vdW-DF-cx gives RuNiSrGe2 (I-4m2, #119) (+1.6% biaxial strain in the (100) plane, other dimensions held) a density of states within about 0.2 eV of the Fermi level of 0.397 states/eV per atom.

GGA-PBEsol gives LiSeAsS (Cm, #8) (-1% biaxial strain in the (100) plane) a volume of 19 Å³/atom.

GGA-PBEsol predicts that Al2ZnO4 spinel (+1% uniaxial strain along [110], other dimensions held) has a theoretical smallest direct gap of 3.854 eV.

r²SCAN predicts that AlGa2PSe3 (Cm, #8) has a lattice constant a of 12.87 Å, a lattice constant b of 3.842 Å, a lattice constant c of 6.749 Å, a density of 4.375 g/cm³, a mean distance to the nearest neighbour of 2.364 Å and a β of the conventional cell of 98.94 °.

GGA-PBEsol gives Sn5Ge10Pb (P3m1, #156) a volume of 27 Å³/atom.

GGA-PBEsol predicts that Fe2Si (P-3m1, #164) (-0.8% uniaxial strain along [0001]) has a lattice constant a of 3.892 Å, a lattice constant c of 4.739 Å, a density of 7.468 g/cm³, a mean distance to the nearest neighbour of 2.355 Å, a shortest distance from Fe to its first shell of neighbours of 2.348 Å and a longest distance from Fe to its first shell of neighbours of 2.402 Å. Experiment gives unstrained Fe2Si (hexagonal, P-3m1) a = 4.05, c = 5.09 Å. Experiment gives unstrained Fe2Si (phase not stated) a density of 7 g/cm³.

PET-MAD-S 1.6 (machine-learned potential) predicts that Ni2La3S6 (I4/mmm, #139) has a volume of 22 Å³/atom.

HSE predicts that NbGe2 (Pnma, #62) has a theoretical band gap of 0.0 eV. Measurements on NbGe2 (P6222) find a band gap of 0 eV (a metal, no gap).

GGA-PBEsol predicts that Zn2MgS3 (I-4m2, #119) (remark: without LO-TO splitting) has a highest zone-center phonon frequency of 385 cm-1.

PBEsol+DMFT predicts that IrFeMoGe (R3m, #160) has a largest lasting moment of a d shell in the paramagnet of 2.257 μB and a largest instantaneous moment of a d shell of 2.562 μB.

r²SCAN predicts that Sc4Pd2AgIn (R-3m) has a theoretical band gap of 0.0 eV.

LDA gives RuMo7 (Im-3m, #229) a formation energy of 0.1 eV/atom.

GGA-PBEsol gives Cu3Co5 (R-3m, #166) a volume of 11 Å³/atom.

HSEsol+SOC predicts that GaIr3C (Pm-3m, #221) has a density of states within about 0.2 eV of the Fermi level of 0.155 states/eV per atom.

HSE gives Sb2AsTe (C2/m) (+1.5% shear strain between [010] and [100]) a density of states within about 0.4 eV of the Fermi level of 0.504 states/eV per atom, an energy relative to the unstrained cell of 0.604 meV/atom and a shear stress of 0.388 GPa.

GGA-PBEsol gives Ti3MoRu2 (P4/mmm) (remark: without LO-TO splitting) a highest zone-center phonon frequency of 350 cm-1.